Calculations on ordered Cd₀.₂₅Zn₀.₇₅O (space group Amm2) ((001) biaxial strain, ε = +1.5%) with DFT (PBE) (remark: without LO-TO splitting) yield a highest phonon wavenumber at q = 0 (without LO–TO splitting) of 506 1/cm. With rVV10, we obtain for GeBi₃SbS₇ (space group P3m1) (remark: without LO-TO splitting) a highest phonon wavenumber at q = 0 (without LO–TO splitting) of 259 1/cm. Calculations on Ga₂SiTe (space group P3m1) (+2% (0001) biaxial strain, out-of-plane dimension fixed) with PBE+D3(BJ) (remark: without LO-TO splitting) yield a highest phonon wavenumber at q = 0 (without LO–TO splitting) of 354 1/cm. With GFN1-xTB (tight binding), we obtain for WMo2VSe8 (space group Pmm2) (remark: doubtful: it relaxed to a cell whose proportions differ from the given one's by over 8%; without LO-TO splitting) a highest phonon wavenumber at q = 0 (without LO–TO splitting) of 292 1/cm. With DFT (PBEsol), we obtain for WGeSi (space group I4mm) (P = 3 GPa) (remark: without LO-TO splitting) a highest phonon wavenumber at q = 0 (without LO–TO splitting) of 376 1/cm. Calculations on ZrSiS (space group P4/nmm) with DFT (PBE) (remark: without LO-TO splitting) yield a highest phonon wavenumber at q = 0 (without LO–TO splitting) of 343 1/cm. In the lab, it shows a highest zone-centre phonon of 347 cm⁻¹ (tetragonal PbFCl-type, single crystal, 300 K, Raman spectroscopy). With PET-MAD-S 1.6 (machine-learned potential), we obtain for Hf₇Nb₂ (space group P-6m2) (remark: without LO-TO splitting) a highest phonon wavenumber at q = 0 (without LO–TO splitting) of 171 1/cm. With DFT (PBEsol), we obtain for Ta2Cl (space group C2/m) (remark: without LO-TO splitting) a highest phonon wavenumber at q = 0 (without LO–TO splitting) of 254 1/cm. With DFT-LDA, we obtain for ordered InP₀.₇₅As₀.₂₅ (space group Pmm2) (remark: without LO-TO splitting) a highest phonon wavenumber at q = 0 (without LO–TO splitting) of 333 1/cm. With PET-OMat-S (machine-learned potential), we obtain for Eu2CrMnBi4 (space group Imm2) (remark: without LO-TO splitting) a highest phonon wavenumber at q = 0 (without LO–TO splitting) of 163 1/cm. With PET-OMat-S (machine-learned potential), we obtain for HfCo2NiSi4 (space group Pm) (remark: without LO-TO splitting) a highest phonon wavenumber at q = 0 (without LO–TO splitting) of 482 1/cm. With rigid-ion Morse (force field), we obtain for CaAl₂TiO₆ (space group R32) (remark: without LO-TO splitting) a highest phonon wavenumber at q = 0 (without LO–TO splitting) of 879 1/cm.